Q: What does r²SCAN give for tetragonal CaCsP (space group P4/nmm) (at 2 GPa)?
A: The volume is 32.5 Å³/atom.

Q: What does MACE-MPA-0 (machine-learned potential) give for tetragonal SY2 (space group P4/nmm)?
A: The formation energy is -1.31 eV/atom.

Q: What does r²SCAN+rVV10 give for monoclinic Mg2MoSe8W (space group C2)?
A: The mean distance from W to its 6 nearest neighbours is 2.540 Å and the mean distance from Mo to its 6 nearest neighbours is 2.549 Å.

Q: What does GGA-PBEsol give for MgRhNi2C (space group P4/mmm)?
A: The resistivity times mean free path, ρλ (in the basal plane) is 14.31 10⁻¹⁶ Ω m², the resistivity times mean free path, ρλ (along c) is 8.759 10⁻¹⁶ Ω m², the Poisson's ratio (Hill average) is 0.320, the longitudinal speed of sound in a polycrystal is 6.506 km/s, the transverse speed of sound in a polycrystal is 3.346 km/s and the elastic Debye temperature is 494.6 K.

Q: What does r²SCAN give for trigonal Ca3STe2 (space group P-3m1)?
A: The shear modulus (Hill average) is 30.10 GPa, the Young's modulus (Hill average) is 74.00 GPa, the elastic constant C11 is 82.28 GPa, the elastic constant C12 is 24.77 GPa and the elastic constant C13 is 29.47 GPa.

Q: What does AM05 give for tetragonal Cu4Rh (space group I4/m)?
A: The calculated band gap is 0.00 eV.

Q: What does MACE-MPA-0 (machine-learned potential) give for YAlPAs (space group P3m1)?
A: The volume is 27.0 Å³/atom.

Q: What does MACE-MPA-0 (machine-learned potential) give for hexagonal BP2Ti6 (space group P-62m)?
A: The formation energy is -0.92 eV/atom.

Q: What does r²SCAN give for rhombohedral Ca3O5Si (space group R3m) (-2.4% biaxial strain in the (10-10) plane)?
A: The volume is 13.2 Å³/atom.
Experiment gives unstrained Ca3O5Si (R3m) a volume of 13.10 Å³/atom (diffraction).

Task: estimate the PET-OMAD-S (machine-learned potential) result for tetragonal SeTe4Zn5 (space group I-4).
Answer: volume 26.8 Å³/atom

Task: estimate the HSEsol result for tetragonal Ag5Hf (space group P4/mmm) (remark: without LO-TO splitting).
Answer: highest zone-center phonon 168 cm-1

Q: What does r²SCAN give for Cs2SbOCl5 (space group I4mm)?
A: The density is 3.519 g/cm³, the mean distance to the nearest neighbour is 2.583 Å, the lattice constant a is 7.172 Å, the lattice constant c is 10.65 Å and the mean distance from the Sb site to its first shell of neighbours is 1.836 Å.

Q: What does WC give for ZrRuTe (space group F-43m)?
A: The elastic constant C44 is 62.21 GPa, the Poisson's ratio (Hill average) is 0.314, the longitudinal speed of sound in a polycrystal is 5.321 km/s, the transverse speed of sound in a polycrystal is 2.772 km/s and the elastic Debye temperature is 335.9 K.

Q: What does GGA-PBEsol give for CdGa4Bi4Te (space group R3m)?
A: The lowest optical phonon at the zone centre (negative if imaginary) is 20.95 cm⁻¹.

Task: estimate the PET-OMat-S (machine-learned potential) result for tetragonal CrFe5Ir2N2 (space group I4/mmm).
Answer: formation energy -0.08 eV/atom

Q: What does r²SCAN give for triclinic As2Cs2SSe4Te (space group P1)?
A: The elastic Debye temperature is 91.93 K.

Q: What does r²SCAN give for orthorhombic O7Sc3Ta (space group C2221)?
A: The lowest optical phonon at the zone centre (negative if imaginary) is -59.36 cm⁻¹.

Q: What does HSE12 give for rhombohedral Cd3RhScZn (space group R3m) (remark: doubtful: the gap is so narrow that the bands may be crossed or inverted)?
A: The calculated band gap is 0.13 eV.

Q: What does MGGAC give for monoclinic GeKMg3P4Rb (space group P2) (-2.4% uniaxial strain along [001])?
A: The calculated band gap is 1.64 eV.

Task: estimate the GGA-PBEsol result for VRh2 (space group Cmcm).
Answer: density of states within about 0.2 eV of the Fermi level 1.159 states/eV per atom, shear modulus (Hill average) 107.5 GPa, Young's modulus (Hill average) 285.0 GPa, Poisson's ratio (Hill average) 0.326, longitudinal speed of sound in a polycrystal 6.228 km/s and transverse speed of sound in a polycrystal 3.166 km/s

Q: What does LDA give for CsCl-type MnNi?
A: The volume is 11.4 Å³/atom.
In experiments on it, the volume is 13.23 Å³/atom (diffraction).

Task: estimate the GGA-PBEsol result for Na2CdThTe4 (space group P2/m).
Answer: formation energy -0.86 eV/atom

Q: What does HSE06+D3(BJ) give for orthorhombic AsOS2Sb (space group Cmc21) (remark: doubtful: it includes the strain energy of another functional's geometry)?
A: The energy of mixing from As2OS2 and Sb2OS2 in the Cmc21 structure is 8.795 meV/atom.

Task: estimate the AM05 result for tetragonal AlCaPdSi2 (space group I-4m2).
Answer: lowest optical phonon at the zone centre (negative if imaginary) 104.8 cm⁻¹